Simulation summary

WC run on VNbO4(110) surface (space group I41md), thickness t = 4.7 Å finished: ionization potential = 5.04 eV
DFT-LDA run on ordered Sn0.25Ge0.75 (space group Pmn21) finished: D(E) averaged from about 0.4 eV below to about 0.4 eV above E_F = 0.064 states/eV per atom
PBE+D3 run on β-tin nitride(0001) surface (space group P63/m), thickness t = 8.7 Å finished: electron work function = 5.72 eV
PET-OMat-S (machine-learned potential) run on PdNi(11-20) surface (space group P-6m2), thickness t = 5.4 Å finished: surface energy γ = 1.66 J m⁻²
GGA-PBE run on Ga4Al2N3P3 (space group P3m1) (remark: doubtful: it includes the strain energy of another functional's geometry) finished: heat of formation = -0.43 eV/atom
GGA-PBEsol run on Ni4Co3Pt (space group P4/mmm) finished: lattice parameter a = 2.523 angstrom, unit-cell edge length c = 13.97 angstrom
GGA-PBE run on ScHf3 (space group P63/mmc), zirconium replacing scandium (Zr_Sc), 1 out of 6 finished: substitutional energy = -0.02 eV
vdW-DF-cx run on ordered GeTe0.5Se0.5 (space group Pmc21), 2D sheet, 4L (remark: doubtful) finished: electron affinity (EA) = 3.71 eV
MACE-MPA-0 (machine-learned potential) run on ordered Bi2S1.5Te1.5 (space group Cm) (remark: without LO-TO splitting) finished: highest optical phonon frequency at Γ = 226 cm^-1
MS2 run on Cs2GeF6 (cesium hexafluorogermanate) (space group Fm-3m), (110) surface, thickness t = 9.7 Å finished: ionization potential = 8.26 eV
GGA-PBE run on SiGe11 (space group P3m1), Tl substituting for Si, 1 in 4 (remark: doubtful) finished: substitutional energy = 1.21 eV
GGA-PBEsol run on HfS2, Sb substituting for S in a sheet, 12.5% Sb (remark: doubtful) finished: electron work function = 5.69 eV
GGA-PBEsol run on MgSiO3 (space group C2/m), (100) surface, 10.3 Å film finished: electron affinity (EA) = 3.31 eV
GGA-PBE run on CdZn2S3 (space group P3m1), Al substituting for Zn (site 2 of 4), 1 in 12 finished: lattice parameter a = 3.972 angstrom, unit-cell edge length c = 19.66 angstrom, average distance from the dopant site to its 4 nearest neighbors = 2.323 angstrom, change in cell volume per atom = 1.292 %
rVV10 run on Bi3SbTe6 (space group Cm), 2D sheet, 2L finished: cleavage energy = 0.43 J m⁻²
GGA-PBEsol run on KO3Br(11-20) surface (space group R3m), thickness t = 18.1 Å (remark: doubtful: it includes the strain energy of another functional's geometry) finished: surface energy γ = 0.15 J m⁻²
PW91 run on SrMg2FeH8 (space group P-3m1) finished: calculated largest gap near E_F = 1.714 eV, calculated highest occupied to lowest unoccupied eigenvalue gap = 1.714 eV
HSE06@PBE run on stishovite (silica) finished: calculated lowest direct bandgap = 7.695 eV; vs measured: optical gap 8.75 eV (single crystal, 290 K, optical absorption threshold)
SCAN run on theta-Al2O3 (space group C2/m), (100) surface, 17.4 Å film finished: ionization potential = 7.21 eV
PET-MAD-S 1.6 (machine-learned potential) run on BaSrIn2O5 (space group Cc), lanthanum replacing barium (La_Ba), 1 out of 4 finished: substitutional energy = -1.31 eV
PET-OMat-S (machine-learned potential) run on W3Mo2 (space group Fmmm), (010) surface, 9.0 Å film finished: surface energy γ = 3.04 J m⁻²
mBJ run on LaYH6O6 (space group P-6), neutral lithium in an interstitial position (Li_i), 28-atom host supercell finished: cell spin magnetic moment = 1 μB, highest spin moment of any atom = 0.027 μB
rev-vdW-DF2 run on SnGe2Si9 (space group Cm) finished: electron effective mass m* = 0.28 m₀
rev-vdW-DF2 run on TaWTe4 (space group P-6m2), antimony replacing tungsten (Sb_W), 1 out of 4 finished: substitutional energy = 1.96 eV
GGA-PBE run on TiAl2, slab model of the (001) surface, ~12 Å thick finished: electron work function = 4.22 eV
GGA-PBEsol run on Pb9Cd3Se4S2Te6 (space group C2/m) (remark: doubtful) finished: electron effective mass m* = 0.17 m₀
PBE+D4 run on ordered GaTe0.25Se0.75 (space group P3m1), neutral selenium-on-tellurium antisite (Se_Te), 32-atom simulation cell, with respect to the elemental phases (remark: doubtful: it includes the strain energy of another functional's geometry) finished: defect formation energy = -0.65 eV
HSEsol run on C (carbon), substitutional nitrogen atom (N_C) in a sheet, x_N = 12.5% (remark: doubtful) finished: calculated largest gap near E_F = 0.552 eV, cell spin magnetic moment = 0.333 μB, highest spin moment of any atom = 0.070 μB
GGA-PBEsol run on B2Te5 (space group I4/m), neutral boron monovacancy (V_B), 28-atom host supercell finished: mean outward relaxation of the nearest neighbours around the defect = 0.115 angstrom, maximum displacement of a host atom from its unrelaxed position = 0.122 angstrom
GGA-PBE run on Mn3In (space group P-6m2) (remark: doubtful) finished: magnetic moment per atom = 1.04 Bohr magnetons per atom; vs measured: Mn3In (gamma-brass (D8_2) type, I-43m): saturation moment per atom 0.038 μB (77 K)
vdW-DF-C09 run on Hf3ZrMoWN6 (space group R3) finished: D(E) averaged from about 0.4 eV below to about 0.4 eV above E_F = 0.406 states/eV per atom
DFT-LDA run on PdTeSe (space group P3m1), phosphorus replacing selenium (P_Se), 1 out of 9 finished: D(E) averaged from about 0.4 eV below to about 0.4 eV above E_F = 0.389 states/eV per atom